When GaCo2Mn5C (space group I4mm) is calculated with r2SCAN, the volume is 12 Å³ per atom.
When KFeC2N2 (space group C2/m) is calculated with r2SCAN, the net moment is 0.0 μB per atom.
When Ni2Ta2TiC3 (space group I4/mmm) is calculated with r2SCAN, the volume is 11 Å³ per atom.
When TiVF6 (space group P312) is calculated with HSE06, the volume is 13 Å³ per atom.
When CrCl2 (space group P2_1/c) is calculated with r2SCAN+rVV10, the volume is 23 Å³ per atom. Experiment gives CrCl2 (Pnnm) a volume of 22.88 Å³/atom (diffraction).
When Nb2MgN4 (space group Cc) is calculated with r2SCAN, the energy above competing phases is 18 meV/atom.
When AsPS4 (space group Cc) is calculated with HSE06, the calculated least direct gap is 3.59 eV.
We ran r2SCAN+rVV10 on Na2LiDyCl6 (space group R3) and found that its volume is 24 Å³ per atom.
We ran PBE on Nd4N2S3 (space group C2/m) and found that its energy of formation is -1.8 eV per atom.
When VTiCs2Br6 (space group P-3m1) is calculated with r2SCAN+U+rVV10, the volume is 32 Å³ per atom.
We ran r2SCAN on RuCrBaH6 (space group P4_2/mmc) and found that its net moment is 0.0 μB per atom.
We ran r2SCAN+rVV10 on LiN3 (space group C2/m) and found that its shear modulus is 20 GPa and its Young's modulus is 52 GPa.
When Be3CoTi (space group P4/mmm) is calculated with r2SCAN, the density is 4.40 g/cm³, the energy above competing phases is 143 meV/atom, the cohesive energy is 4.29 eV/atom and the states at Fermi level is 0.36 per eV per atom.
We ran PBE on Al2TiSi (space group P4/nmm) and found that its shear modulus is 68 GPa and its Young's modulus is 169 GPa.
We ran PBE on IrMgLaSi2 (space group P4/nmm) and found that its energy of formation is -0.8 eV per atom.
When RbSb (space group P2_12_12_1) is calculated with HSE06, the calculated least direct gap is 1.09 eV. When it is measured, the band gap is 0.88 eV.